{"compound": "ScFe2MoN", "space_group": "P4/mmm, No. 123", "method": "PBEsol", "remark": "not the ground state", "calculated band gap [eV]": 0.00}
{"compound": "Al2IrRu3Ti2", "space_group": "I-4m2, No. 119", "method": "HSE06", "calculated band gap [eV]": 0.00}
{"compound": "Li2PtCa", "space_group": "P4/mmm, No. 123", "system": "fixed CaPtAu2 cell", "method": "HSE06", "calculated band gap [eV]": 0.00}
{"compound": "Ta2WMoAs4", "space_group": "Amm2", "system": "on the lattice of Ta2WMoP4", "method": "LAK", "calculated band gap [eV]": 0.00}
{"compound": "RbCdP", "space_group": "P-6m2", "system": "on the lattice of CsCdP", "method": "HSE06", "calculated band gap [eV]": 0.58}
{"compound": "CuAl5", "space_group": "P2/m", "system": "on the lattice of AgAl5", "method": "MS2", "calculated band gap [eV]": 0.00}
{"compound": "CsCl-type nickel monoaluminide", "system": "sheared by +6.75% between the [001] and [110] axes", "method": "optB88-vdW", "calculated band gap [eV]": 0.00, "experimental value": "unstrained NiAl (CsCl structure, Pm-3m): band gap = 0 eV (metallic, no gap)"}
{"compound": "PbPtSe", "space_group": "Pca2_1, No. 29", "method": "HLE17", "calculated band gap [eV]": 0.00}
{"compound": "Ni2LuSi2", "space_group": "I4/mmm, No. 139", "system": "-1% strain applied along the [100] axis", "method": "HSE06", "calculated band gap [eV]": 0.00}
{"compound": "KCdPO4", "space_group": "I-4", "method": "optB88-vdW", "calculated band gap [eV]": 3.07}
{"compound": "SnGe3Si6", "space_group": "Imm2, No. 44", "system": "+3% (100) biaxial strain", "method": "PBEsol", "calculated band gap [eV]": 0.00}
{"compound": "BaPt2Zn2", "space_group": "I4/mmm", "method": "PBEsol", "calculated band gap [eV]": 0.00}
{"compound": "Hf3SSe5", "space_group": "P31m, No. 157", "method": "evGW0@PBEsol", "calculated band gap [eV]": 1.44}
{"compound": "InAlSTe", "space_group": "Pm", "method": "HSE06", "calculated band gap [eV]": 1.28}
{"compound": "CoCuSr2Si2", "space_group": "P-4m2, No. 115", "method": "HSE06", "calculated band gap [eV]": 0.00}
{"compound": "Pb5S4Se", "space_group": "R-3m, No. 166", "method": "r²SCAN+rVV10", "calculated band gap [eV]": 0.57}
{"compound": "PbGaZn2Li", "space_group": "I-4m2, No. 119", "method": "HISS", "calculated band gap [eV]": 0.00}
{"compound": "P4SeS", "space_group": "P-1", "method": "HSE06", "calculated band gap [eV]": 1.16}
{"compound": "VZr3Hf2N6", "space_group": "P-62m, No. 189", "method": "PBEsol", "calculated band gap [eV]": 0.00}
{"compound": "SnLaRbBr6", "space_group": "P312, No. 149", "system": "+1% (11-20) biaxial strain", "method": "HSE06", "calculated band gap [eV]": 4.32}
{"compound": "CGa4Cl6O", "space_group": "R3m, No. 160", "method": "r²SCAN+D3(BJ)", "calculated band gap [eV]": 2.95}
{"compound": "Al3InPAs3", "space_group": "Pmm2, No. 25", "system": "external pressure of 2 GPa", "method": "HSE12s", "calculated band gap [eV]": 1.85}
{"compound": "tin selenide (SnSe)", "space_group": "P2_1/m, No. 11", "method": "HSE06", "calculated band gap [eV]": 0.58, "experimental value": "SnSe (orthorhombic GeS type, Pnma): band gap = 0.9 eV"}
{"compound": "In3Al4P4As3", "space_group": "R3m", "method": "HSE12s", "calculated band gap [eV]": 1.29}